Simulation summary

| Formula | Space group | System | experiment | Method | Remark | Result |
|---|---|---|---|---|---|---|
| ScMnFeB2 | I-4m2 | Cl substituting for B, 25% Cl | - | DFT (PBEsol) | - | density of states within about 0.4 eV of the Fermi level 0.591 states/eV per atom; spin polarisation near the Fermi level -2.69 %; net spin moment of the cell 5.436 μB; largest spin moment on one atom 1.691 μB |
| TiMo3Se8 | Pmm2, No. 25 | - | - | DFT (LDA) | - | density of states within about 0.4 eV of the Fermi level 0.383 states/eV per atom |
| magnesium telluride (MgTe) | Pmmn, No. 59 | (010) face, 21.0-Å-thick slab | - | PET-OMat-S (machine-learned potential) | - | surface energy 0.2 J/m2 |
| GeClBr | Pmn2_1, No. 31 | Sb_Ge, 1-in-8 replacement | - | HLE16 | doubtful | computed widest gap near the Fermi level 1.062 eV |
| Ca2MgS3 | P-3m1, No. 164 | - | - | DFT (r2SCAN) | - | mean electron mass 0.45 m_e |
| C6NH6Br3 | P2_1/m, No. 11 | S_Br (site 1 of 3), 1-in-6 replacement | - | DFT (LDA) | doubtful: it includes the strain energy of another functional's geometry | substitution energy 1.5 eV |
| ordered ZnS0.4Te0.6 | I-4m2, No. 119 | - | - | PET-OMat-S (machine-learned potential) | - | bulk modulus 51 GPa |
| SrNiGeN | P4/nmm | (100) surface, 7.5 Å film | - | DFT (PBEsol) | - | work function 3.1 eV |
| Pt3Ag | R-3m | (11-20) surface, 6.9 Å film | - | hybrid DFT (HSE06) | - | work function 4.6 eV |
| TiCoNiGa (110) | F-43m, No. 216 | 8.2-Å-thick slab | - | DFT (PBEsol) | - | net moment 0.0 μB/atom |
| Ti5Ta | P-62m, No. 189 | Mo_Ta, 1-in-6 replacement | - | DFT (r2SCAN) | - | substitution energy 0.2 eV |
| caesium iodate (CsIO3) | Pmn2_1, No. 31 | S_O (5-fold site), 1-in-18 replacement | undoped CsIO3 (R3m): band gap = 4.2 eV (powder) | hybrid DFT (HSE06) | - | computed widest gap near the Fermi level 4.204 eV; computed gap between filled and empty levels 4.204 eV |